Calculated properties

CaIr2B2 [Fddd] / r2SCAN, from the Fermi surface / mean plasma frequency: 2.44 eV
tetragonal Sc$_{2}$Ni$_{2}$Sn [P4/mbm, #127] / r2SCAN, from the Fermi surface / mean plasma frequency: 4.31 eV
Rh₃PrSi₂ [Imma, No. 74] / r2SCAN+rVV10, from the Fermi surface / mean plasma frequency: 2.86 eV
1T-iridium ditelluride / PBE, from the Fermi surface / mean plasma frequency: 4.69 eV [measured: plasma energy = 4.84 eV (single crystal, in the basal plane, 300 K, reflectance)]
orthorhombic BaW$_{2}$P$_{2}$ [Amm2, #38] / r2SCAN, from the Fermi surface / mean plasma frequency: 1.90 eV
orthorhombic MnCo$_{2}$B$_{4}$ [Immm, #71] / r2SCAN, from the Fermi surface / mean plasma frequency: 2.84 eV
tetragonal Ti$_{2}$TcH$_{2}$ [I4/mmm, #139] / r2SCAN, from the Fermi surface / mean plasma frequency: 4.37 eV
InTi4N3 [P-6m2] / r2SCAN, from the Fermi surface / mean plasma frequency: 1.58 eV
tetragonal BaMg$_{4}$Ge$_{3}$ [P4/mmm, #123] / r2SCAN, from the Fermi surface / mean plasma frequency: 1.06 eV
RhBi3 [Pnma] / r2SCAN+D4, from the Fermi surface / mean plasma frequency: 3.36 eV
monoclinic ZrCBr [C2/m, #12] / r2SCAN+rVV10, from the Fermi surface / mean plasma frequency: 4.07 eV
orthorhombic CaMg$_{2}$NiIn$_{2}$ [Cmcm, #63] / r2SCAN, from the Fermi surface / mean plasma frequency: 4.63 eV
trigonal Ca$_{3}$Hg$_{4}$Po [P-3m1, #164] / r2SCAN, from the Fermi surface / mean plasma frequency: 3.13 eV
cubic Pd$_{2}$FeSn [Fm-3m, #225] / r2SCAN, from the Fermi surface / mean plasma frequency: 6.19 eV
Chevrel phase LiMo$_{6}$S$_{8}$ / r2SCAN, from the Fermi surface / mean plasma frequency: 1.81 eV
orthorhombic MnNiCuGe$_{2}$ [Pmma, #51] / r2SCAN, from the Fermi surface / mean plasma frequency: 4.78 eV